UIr3 (Pm-3m): theory against experiment

### Debye temperature
| source | value | notes |
|---|---|---|
| experiment | 293 K | AuCu3 type, polycrystal, calorimetric, low-temperature specific heat |
| DFT (r2SCAN) | 333.6 K | calculated |
| DFT (LDA) | 338.9 K | calculated |
| hybrid DFT (HSE06) | 355.3 K | calculated |
| PET-OMat-S (machine-learned potential) | 333.3 K | calculated |
| DFT (PBEsol) | 335.9 K | calculated |

### Lattice constant a
| source | value | notes |
|---|---|---|
| experiment | 4.023 Å | diffraction |
| DFT (r2SCAN) | 4.024 Å | calculated |

### Volume
| source | value | notes |
|---|---|---|
| experiment | 16.28 Å³/atom | diffraction |
| experiment | 16.45 Å³/atom | diffraction |
| PET-MAD-S 1.6 (machine-learned potential) | 16.38 Å³/atom | calculated |
| TM | 16.03 Å³/atom | calculated |
| DFT (r2SCAN) | 16.35 Å³/atom | calculated |
| hybrid DFT (HSE06) | 15.99 Å³/atom | calculated |
| DFT (PBEsol) | 16.01 Å³/atom | calculated |
| HISS | 15.84 Å³/atom | calculated |
| DFT (PBE) | 16.57 Å³/atom | calculated |
| rSCAN | 16.36 Å³/atom | calculated |
| LDA+SOC | 15.81 Å³/atom | calculated |
| DFT (LDA) | 15.77 Å³/atom | calculated |
| PET-OMat-S (machine-learned potential) | 16.57 Å³/atom | calculated |